First-principles data

As measured, unstrained Si3N4 (c (cubic), Fd-3m) has a band gap of 4.8 eV. With HSE06@PBE, we obtain for beta-trisilicon tetranitride ([1-100], [11-20] shear strain component = +1.5%) a calculated minimum direct energy gap of 5.957 eV.

Calculations on trigonal LaYIn2O6 (No. 156) with MACE-MPA-0 (machine-learned potential) yield a lowest q = 0 optical phonon frequency ν_opt (minus sign if imaginary) of 49.16 cm-1.

With DFT-PBE, we obtain for rhombohedral LaSc2BiO6 (No. 155) an average volume per atom of 13.5 Å³/atom.

With DFT-PBEsol, we obtain for monoclinic Ga5AlN5P (No. 8) a ΔE_f of -0.67 eV per atom.

Calculations on PbSiCSn (P3m1) (at 4.5 GPa) with rev-vdW-DF2 yield an average volume per atom of 20.1 Å³/atom.

Calculations on trigonal Mg3S2Se (No. 164) with MACE-MPA-0+D3(BJ) (machine-learned potential) yield an average volume per atom of 17.9 Å³/atom.

Calculations on tetragonal GaSnTe2 (No. 123) with DFT (LDA) (remark: doubtful: it includes the strain energy of another functional's geometry) yield a ΔE_f of -0.18 eV per atom.

Calculations on CuAu-ordered GaAlN2 (P-4m2) (+3% uniaxial strain along [001]) with DFT-PBE yield a static dielectric constant κ of 9.8.

With DFT-PBE, we obtain for orthorhombic Nb2S5 (No. 55) a ΔE_f of -0.65 eV per atom.

Calculations on rhombohedral Fe2CoNi (No. 166) with SevenNet-0 (machine-learned potential) yield a ΔE_f of -0.02 eV per atom.

When In0.5Ga0.5N (alloy, wurtzite, P63mc) is measured, the band gap is 1.75 eV (film, 295 K, optical absorption). Calculations on trigonal ordered In0.5Ga0.5N (No. 156) (ε_biax = -1% in the (0001) plane) with DFT-PBEsol yield a calculated minimum direct energy gap of 0.302 eV.

Experimentally, PtSb2 (Pa-3) has a C11 of 260 GPa (pyrite, single crystal, 298 K, ultrasonic pulse-echo), a C12 of 68 GPa (pyrite, single crystal, 298 K, ultrasonic pulse-echo) and a C44 of 59 GPa (pyrite, single crystal, 298 K, ultrasonic pulse-echo). Calculations on pyrite-type platinum diantimonide with DFT-PBE yield a DOS near E_F (about ±0.4 eV) of 0.205 states/eV per atom, a Voigt–Reuss–Hill shear modulus of 54.80 GPa, a Young's modulus (Voigt–Reuss–Hill average) of 140.1 GPa, a stiffness matrix element C11 of 207.2 GPa, a stiffness matrix element C12 of 54.43 GPa and a stiffness matrix element C44 of 43.75 GPa.

Calculations on orthorhombic VWN2 (No. 44) (ε_biax = +1% in the (010) plane) with PET-OMAD-S (machine-learned potential) yield an elastic strain energy of 3.721 meV/atom and a mean biaxial stress (tension positive) of 6.200 GPa.

Calculations on cubic Ba2NiNbO6 (No. 225) with PBE+U yield a total magnetic moment per atom of 0.10 Bohr magnetons per atom.

With DFT (r2SCAN), we obtain for monoclinic LaSVO6 (No. 15) a largest local magnetic moment (spin contribution) of 1.780 μB.

Calculations on orthorhombic AuCdGa4 (No. 31) with PET-OMat-S (machine-learned potential) yield a lowest q = 0 optical phonon frequency ν_opt (minus sign if imaginary) of 16.69 cm-1.

Calculations on trigonal La2Y2Lu2O9 (No. 156) ([0001] axis strained uniaxially by -2.4%) with DFT (r2SCAN) yield an average volume per atom of 14.0 Å³/atom.

With DFT-PBEsol, we obtain for cubic Na2TiCl6 (sodium hexachlorotitanate(IV)) (No. 225) a ΔE_f of -1.66 eV per atom.

Calculations on cubic KCo4Sb12 (No. 204) with DFT-PBE yield an average volume per atom of 22.9 Å³/atom.

With DFT-PBE, we obtain for rhombohedral BAlAsSb (No. 160) a directional harmonic mean hole mass ⟨1/m_h*⟩⁻¹ of 0.205 mₑ.

With MACE-MPA-0 (machine-learned potential), we obtain for rhombohedral Cs4HfSnI12 (No. 166) a ΔE_f of -1.27 eV per atom.

In experiments on unstrained MgO (cubic, Fm-3m), the band gap is 7.5 eV. With DFT-PBE, we obtain for cubic MgO (magnesium monoxide) (No. 216) (in the ZnO lattice) a calculated minimum direct energy gap of 3.473 eV.

Calculations on orthorhombic MnFe7 (No. 65) (ε_biax = +0.5% in the (010) plane) with MEAM (force field) yield an average volume per atom of 11.9 Å³/atom.

Calculations on a nanosheet of ordered ZnSe0.5Te0.5 with DFT-PBEsol yield a DOS near E_F (about ±0.2 eV) of 0.276 states/eV per atom.

Measurements on TiO2 (anatase, I41/amd) find a smallest direct gap of 3.5 eV. With rVV10, we obtain for cubic TiO2 (titanium(IV) oxide) (No. 227) a calculated minimum direct energy gap of 3.230 eV.

Calculations on monoclinic MgCd2ZnO4 (No. 8) with MACE-MPA-0+D3(BJ) (machine-learned potential) yield a compression modulus of 103 GPa.

With DFT (r2SCAN), we obtain for hexagonal tungsten monocarbide (No. 187) (ε_biax = -3% in the (0001) plane) a DOS near E_F (about ±0.2 eV) of 0.140 states/eV per atom.

Calculations on monoclinic Hg2Zn2STe3 (No. 6) with Stillinger-Weber (force field) yield an average volume per atom of 28.3 Å³/atom.

Calculations on Mg10CdPb (P-62m) with DFT-PBE yield a ΔE_f of -0.04 eV per atom.

Calculations on rhombohedral Ba2LaTaO6 (No. 148) with DFT-PBEsol yield an a-axis length of 6.137 angstrom, a c lattice constant of 14.70 angstrom, a mass density of 7.175 g cm⁻³, a ⟨d_NN⟩ of 2.179 angstrom, a shortest center-to-vertex distance in the Ba coordination polyhedron of 2.694 angstrom and a longest Ba–X distance (X = first-shell neighbor) of 3.132 angstrom.

Calculations on Cs2SnBr4Cl2 (I4/mmm) with AM05 yield a lowest q = 0 optical phonon frequency ν_opt (minus sign if imaginary) of 20.97 cm-1.

With DFT-PBEsol, we obtain for monoclinic ordered Ga0.5Al0.5P (No. 8) an average volume per atom of 20.3 Å³/atom.